C5H18Cl3N5O3RuS (P21): calculated and measured properties

Volume
- calculated, r²SCAN+rVV10: 10.2 Å³/atom
- expt.: 10.47 Å³/atom (100 K, diffraction)